AgCo [R$\bar{3}$m]; MACE-MPA-0 (machine-learned potential); mean atomic volume 14.6 Å^3/atom
dicobalt phosphide [Fm$\bar{3}$m]; PBEsol; mean atomic volume 11.0 Å^3/atom [observed: Co2P (Pnma): volume 10.92 Å³/atom (diffraction)]
Si$_4$C [Cm], -0.5% (0001) biaxial strain; PBEsol; mean atomic volume 15.6 Å^3/atom
tantalum monophosphide [P$\bar{6}$m2], +2.4% (0001) biaxial strain; LDA; mean atomic volume 15.6 Å^3/atom
InAlP2 [P3m1]; CHGNet 0.3.0 (machine-learned potential); mean atomic volume 23.1 Å^3/atom
RbCuMnS$_2$ [I$\bar{4}$m2], -0.5% (100) biaxial strain; PBEsol; mean atomic volume 20.0 Å^3/atom
copper(I) tetrathiophosphate [Pm], -0.8% (001) biaxial strain; PBEsol; mean atomic volume 16.8 Å^3/atom [observed: unstrained Cu3PS4 (Pmn21): volume 17.52 Å³/atom (diffraction)]
InAlSn4C2 [P-6m2]; PBEsol; mean atomic volume 19.4 Å^3/atom
InSn [C222]; PBEsol; mean atomic volume 26.7 Å^3/atom
Nb$_2$AsP [Imm2], uniaxial strain ∥ [010]: +1.5%; PBEsol; mean atomic volume 16.4 Å^3/atom
Hf$_2$Zr$_3$N$_5$ [R$\bar{3}$m], uniaxial strain ∥ [1$\bar{1}$00]: -1.2%; PET-OMAD-S (machine-learned potential); mean atomic volume 11.6 Å^3/atom
bismuth tellurium chloride [P6$_3$mc], +2% (0001) biaxial strain; PBE+D3(BJ); mean atomic volume 32.9 Å^3/atom
Si2CGe [Pmm2]; PBEsol; mean atomic volume 15.6 Å^3/atom
FeCo$_2$Ni [P4/mmm], +0.5% (100) biaxial strain; EAM (force field); mean atomic volume 11.2 Å^3/atom
2H-aluminium nitride; PBE; mean atomic volume 10.6 Å^3/atom [observed: volume 10.43 Å³/atom (diffraction)]
Co$_3$PtSi$_4$ [R3]; PBE; mean atomic volume 11.8 Å^3/atom
α-anhydrous beryllium sulfate, under an applied pressure of 6 GPa; PBE; mean atomic volume 10.6 Å^3/atom [observed: BeSO4 (I-4) at ambient pressure: volume 11.59 Å³/atom (diffraction)]
HfCl4 [P2/c], -1% uniaxial strain along [001]; PBE+D3(BJ); mean atomic volume 26.9 Å^3/atom [observed: unstrained HfCl4 (P2/c): volume 27.35 Å³/atom (diffraction)]
pyrite-type nickel diarsenide; MACE-MPA-0 (machine-learned potential); mean atomic volume 16.0 Å^3/atom [observed: volume 16.01 Å³/atom (diffraction)]
α-SnSe [Pnma]; rVV10; mean atomic volume 28.9 Å^3/atom [observed: SnSe (Fm-3m): volume 27.27 Å³/atom (diffraction)]
PbSn$_3$Se$_8$ [Cmmm]; PBEsol; mean atomic volume 28.2 Å^3/atom
TaNbC [P3m1]; PBE; mean atomic volume 14.1 Å^3/atom
Zn$_3$Au$_3$Si$_2$ [Pmmm], under an applied pressure of 8 GPa; CHGNet 0.3.0 (machine-learned potential) (remark: doubtful: it relaxed to a cell whose proportions differ from the given one's by over 8%); mean atomic volume 15.5 Å^3/atom
SiGe$_3$O$_8$ [Immm]; rigid-ion Morse (force field); mean atomic volume 9.1 Å^3/atom
Bi2Te3-type indium sesquitelluride; r²SCAN+D4; mean atomic volume 31.1 Å^3/atom [observed: In2Te3 (F-43m): volume 35.18 Å³/atom (diffraction)]
Bi$_2$Sr$_2$MgCu$_2$O$_8$ [I4/mmm], under an applied pressure of 6 GPa; PBE+D3; mean atomic volume 13.4 Å^3/atom
CoCu [P-6m2]; SevenNet-l3i5 (machine-learned potential); mean atomic volume 11.4 Å^3/atom
marcasite-type FeSe2 [Pnnm]; PET-OMat-S (machine-learned potential); mean atomic volume 16.6 Å^3/atom [observed: volume 16.48 Å³/atom (50 K, diffraction)]
inverse perovskite Yb$_3$SnO; MACE-MPA-0 (machine-learned potential); mean atomic volume 22.0 Å^3/atom [observed: volume 22.63 Å³/atom (diffraction)]
Mg$_3$CdZn$_2$S$_6$ [P3m1]; PBE; mean atomic volume 22.6 Å^3/atom
KMgSb [P4/nmm], -3% (001) biaxial strain; LDA; mean atomic volume 28.5 Å^3/atom [observed: unstrained KMgSb (P4/nmm): volume 31.65 Å³/atom (diffraction)]
stannite Cu$_2$HgGeS$_4$ [I$\bar{4}$2m]; PBE; mean atomic volume 20.7 Å^3/atom [observed: volume 19.84 Å³/atom (diffraction)]